When Ti₅Sn₃ [P6₃/mcm, hexagonal] is calculated with r2SCAN, the density is 6.51 g cm⁻³, the formation energy ΔE_cp relative to the most competing phases is -5 meV per atom, the cohesive energy (E_coh) is 4.54 eV per atom and the electronic density of states at the Fermi level N(E_F) is 0.67 per eV per atom.
We ran r2SCAN+rVV10 on Bi₂Sn₂Se₂S₃ [P-3m1, trigonal] and found that its density is 6.37 g cm⁻³, its formation energy ΔE_cp relative to the most competing phases is 40 meV per atom and its cohesive energy (E_coh) is 3.40 eV per atom.
We ran r2SCAN on LiNdSeS [R3m, rhombohedral] and found that its rigidity modulus is 19 GPa and its E is 49 GPa.
We ran r2SCAN+rVV10 on Rb₂LuInBr₆ [P2₁/c, monoclinic] and found that its density is 4.36 g cm⁻³, its formation energy ΔE_cp relative to the most competing phases is 18 meV per atom and its cohesive energy (E_coh) is 3.57 eV per atom.
When KMo₄O₃N₃ [P-4m2, tetragonal] is calculated with PBE, the density is 6.34 g cm⁻³, the formation energy ΔE_cp relative to the most competing phases is 117 meV per atom, the cohesive energy (E_coh) is 5.71 eV per atom and the electronic density of states at the Fermi level N(E_F) is 0.26 per eV per atom.
When As2S3 [P63cm] is calculated with vdW-DF-cx, the magnetic moment per atom is 0.00 Bohr magnetons per atom.
When cubic perovskite RbMgF₃ is calculated with PBE, the atomic volume is 14.1 Å³/atom.
We ran r2SCAN on CsPd2P2 [Cmcm] and found that its atomic volume is 25.0 Å³/atom.
When In₂Po₂Te [Imm2, orthorhombic] is calculated with r2SCAN+rVV10, the rigidity modulus is 13 GPa and the E is 32 GPa.
We ran PBE on RbNbBr₃ [P6₃/mmc, hexagonal] and found that its maximum magnetic moment on an individual atom is 1.33 μ_B, its magnetic polarization J is 0.00 T and its energetic preference for ferromagnetism over the lowest-lying alternative ordering is -133 meV per magnetic atom.
When WTeS [P6₃mc, hexagonal] is calculated with r2SCAN+D4, the exfoliation energy per unit area is 26.2 meV Å⁻².
When Rb₂Cd₅Sn₃ [I4/mmm, tetragonal] is calculated with r2SCAN, the atomic volume is 31.9 Å³/atom.
We ran r2SCAN on Ti₆Co₈Ni₈Si₇ [Fm-3m, cubic] and found that its atomic volume is 11.7 Å³/atom.
We ran r2SCAN on FeGe2 [I4/mcm] and found that its calculated VBM–CBM gap is 0.00 eV. Measurements on it find a band gap of 0 eV (metallic, no gap).
When Nb₂AlC MAX phase [P6₃/mmc, hexagonal] (element: Nb) is calculated with PBEsol, harmonic, the minimum PBEsol ω_opt at Γ (< 0 if imaginary) is 84 1/cm, the GGA-PBEsol frequency of the top Gamma-point phonon excluding the LO shift is 654 1/cm, the PBEsol-calculated frequency of the lowest-lying cell-doubling phonon (negative for an unstable mode) is 55 1/cm, the GGA-PBEsol frequency of the leading phonon instability (negative, 0 if absent) is 0 1/cm, the ω_max (PBEsol phonons) is 657 1/cm and the mean vibrational frequency calculated with the PBEsol functional is 324 1/cm.
We ran PBE on MnSe [R3m, rhombohedral] and found that its enthalpy of formation is -0.35 eV per atom. In experiments on MnSe (α, Fm-3m), the formation enthalpy is -171.5 kJ/mol (298.15 K).
We ran r2SCAN on LaCu₄Al₂ [I4/mmm, tetragonal] and found that its density is 6.76 g cm⁻³, its cohesive energy (E_coh) is 4.13 eV per atom and its electronic density of states at the Fermi level N(E_F) is 0.40 per eV per atom.
We ran r2SCAN on Ba2YbNbO6 [Fm-3m] and found that its density is 7.13 g cm⁻³, its formation energy ΔE_cp relative to the most competing phases is -79 meV per atom and its cohesive energy (E_coh) is 6.26 eV per atom.
When AgMnF₃ [I4/mcm, tetragonal] (start: r²SCAN) is calculated with G0W0 from r2SCAN, the E_g (G0W0/r2SCAN) is 3.09 eV, the minimum spin-conserving direct band gap (r2SCAN+G0W0) is 3.14 eV, the CBM spin splitting (G0W0, r²SCAN starting point) is 0.00 eV and the valence band edge spin splitting (G0W0 on r2SCAN) is 0.00 eV.
When BaSi2O2N2 [Pbcn] is calculated with r2SCAN+rVV10, the density is 4.59 g cm⁻³, the formation energy ΔE_cp relative to the most competing phases is -8 meV per atom and the cohesive energy (E_coh) is 6.23 eV per atom.
We ran r2SCAN+U on Rb₂FeF₇ [I4/mmm, tetragonal] and found that its enthalpy of formation is -2.35 eV per atom.
When SrOs2Sb2 [I4/mmm] (no spin) is calculated with r2SCAN, the enthalpy of formation is -0.10 eV per atom.
When AgRhP2S6 [P-31c] is calculated with r2SCAN, the calculated smallest direct gap is 1.13 eV.
When YbZnGe [P63/mmc] is calculated with r2SCAN, the density is 8.53 g cm⁻³, the formation energy ΔE_cp relative to the most competing phases is -55 meV per atom, the cohesive energy (E_coh) is 3.11 eV per atom and the electronic density of states at the Fermi level N(E_F) is 0.42 per eV per atom.